In the lab, Ca2MgSi2O7 (P-421m) shows a C33 of 151 GPa (295 K, piezoelectric resonance), a C44 of 30 GPa (295 K, piezoelectric resonance) and a C66 of 54 GPa (295 K, piezoelectric resonance). HSE06+D3 gives Ca2MgSi2O7 in P-421m an elastic tensor component C<sub>33</sub> of 171 GPa, an elastic tensor component C<sub>44</sub> of 30.6 GPa and an elastic tensor component C<sub>66</sub> of 64.8 GPa. r2SCANh gives chromium(II) orthosilicate in Fddd a calculated bandgap of 3.54 eV. When Er3Al5O12 (Ia-3d) is measured, the volume is 10.72 Å³/atom (102 K, diffraction). vdW-DF-cx predicts that Er3Al5O12 in Ia-3d has a volume of 10.7 Å3/atom. PBE0 predicts that CdI2-type MgI2 in P-3m1 has a calculated bandgap of 5.32 eV.